{"compound": "Pb2SnGeP4", "space_group": "I-4, #82", "method": "r²SCAN", "mean atomic volume [A^3/atom]": 25.8}
{"compound": "Ti2PtRhCu2Al2", "space_group": "P-4m2", "method": "SCAN", "mean atomic volume [A^3/atom]": 13.8}
{"compound": "RbLiWO4", "space_group": "I-4, #82", "method": "HSE", "mean atomic volume [A^3/atom]": 19.3}
{"compound": "MgRh5", "space_group": "R32, #155", "system": "at 3 GPa", "method": "GGA-PBEsol", "mean atomic volume [A^3/atom]": 13.7}
{"compound": "Zn4SSe2Te", "space_group": "Cm, #8", "method": "HSE", "mean atomic volume [A^3/atom]": 23.7}
{"compound": "Cu3SbSe4", "space_group": "I-42m", "method": "HSE", "mean atomic volume [A^3/atom]": 22.9, "expt.": "volume 22.59 Å³/atom (diffraction)"}
{"compound": "half-Heusler HfRhSb", "space_group": "F-43m", "method": "SevenNet-l3i5+D3(BJ) (machine-learned potential)", "mean atomic volume [A^3/atom]": 20.3}
{"compound": "CaCu", "space_group": "Cmcm, #63", "method": "r²SCAN+SOC", "mean atomic volume [A^3/atom]": 23.6}
{"compound": "BaSrAsI", "space_group": "R3m, #160", "method": "HISS", "mean atomic volume [A^3/atom]": 38.9}
{"compound": "Cu2Sb-type manganese aluminum germanide", "method": "r²SCAN", "mean atomic volume [A^3/atom]": 14.8, "expt.": "volume 15.15 Å³/atom (diffraction)"}
{"compound": "Sc4Au3Cd", "space_group": "R-3m, #166", "system": "at 3 GPa", "method": "r²SCAN+D3(BJ)-ATM", "mean atomic volume [A^3/atom]": 19.2}
{"compound": "Sr2PtAuN", "space_group": "P4/mmm, #123", "method": "SCAN+rVV10", "mean atomic volume [A^3/atom]": 21.8}
{"compound": "chalcostibite copper antimony disulfide", "space_group": "Pnma, #62", "method": "r²SCAN+rVV10", "mean atomic volume [A^3/atom]": 20.5, "expt.": "volume 20.70 Å³/atom (diffraction)"}
{"compound": "NbCu2Ag", "space_group": "P4/mmm", "method": "r²SCAN", "mean atomic volume [A^3/atom]": 14.6}
{"compound": "paramontroseite vanadium dioxide", "system": "-1.2% biaxial strain in the (010) plane", "method": "HSE", "mean atomic volume [A^3/atom]": 10.5, "expt.": "unstrained VO2 (Pnma): volume 11.21 Å³/atom (diffraction)"}
{"compound": "Zn7STe6", "space_group": "R-3m", "method": "SevenNet-0 (machine-learned potential)", "mean atomic volume [A^3/atom]": 22.9}
{"compound": "Al5Sb3As2", "space_group": "Cm, #8", "system": "+1.5% biaxial strain in the (001) plane", "method": "r²SCAN", "mean atomic volume [A^3/atom]": 27.2}
{"compound": "MgNb2Ir3", "space_group": "P4/mmm, #123", "method": "HSE", "mean atomic volume [A^3/atom]": 15.5}
{"compound": "CLYB", "space_group": "Fm-3m, #225", "method": "GGA-PBEsol", "mean atomic volume [A^3/atom]": 32.6}
{"compound": "In3BP2As2", "space_group": "Amm2, #38", "method": "PET-MAD-S 1.6 (machine-learned potential)", "mean atomic volume [A^3/atom]": 23.0}
{"compound": "Fe6Co2NiPd3", "space_group": "C2/m, #12", "method": "r²SCAN", "remark": "doubtful: it relaxed to a cell whose proportions differ from the given one's by over 8%", "mean atomic volume [A^3/atom]": 12.7}
{"compound": "V2Zn2C", "space_group": "R-3m, #166", "method": "optB86b-vdW", "mean atomic volume [A^3/atom]": 12.5}
{"compound": "Si4C3Ge", "space_group": "I-42m, #121", "system": "+0.8% uniaxial strain along [001]", "method": "GGA-PBEsol", "mean atomic volume [A^3/atom]": 12.5}
{"compound": "Ag3Al5", "space_group": "P2/m, #10", "method": "HSE12s+SOC", "mean atomic volume [A^3/atom]": 16.8}
{"compound": "Mo5WH6", "space_group": "P-62m, #189", "method": "r²SCAN", "mean atomic volume [A^3/atom]": 8.7}
{"compound": "Ti4S2Se5Te", "space_group": "P3m1, #156", "method": "BEEF-vdW", "mean atomic volume [A^3/atom]": 23.8}
{"compound": "Cd6ZrO8", "space_group": "Fm-3m, #225", "method": "GGA-PBEsol", "mean atomic volume [A^3/atom]": 13.8}
{"compound": "silicon", "space_group": "Ia-3, #206", "system": "+0.5% biaxial strain in the (111) plane", "method": "modified Tersoff (force field)", "mean atomic volume [A^3/atom]": 18.2, "expt.": "unstrained Si (Ia-3): volume 18.26 Å³/atom (diffraction)"}
{"compound": "Mg4CdZnO6", "space_group": "P-3m1, #164", "system": "-1.6% uniaxial strain along [0001]", "method": "r²SCAN", "mean atomic volume [A^3/atom]": 9.9}
{"compound": "33R-SiC", "space_group": "R3m", "system": "-1.5% biaxial strain in the (0001) plane", "method": "MEAM (force field)", "mean atomic volume [A^3/atom]": 10.1, "expt.": "unstrained SiC (P3m1): volume 10.33 Å³/atom (diffraction)"}
{"compound": "In2AlBAs4", "space_group": "Amm2", "system": "at 3 GPa", "method": "B1WC", "mean atomic volume [A^3/atom]": 21.6}
{"compound": "Cu2ZnSiS4", "space_group": "Pc", "method": "r²SCAN+rVV10", "mean atomic volume [A^3/atom]": 17.7, "expt.": "Cu2ZnSiS4 (Pmn21): volume 18.26 Å³/atom (296 K, diffraction)"}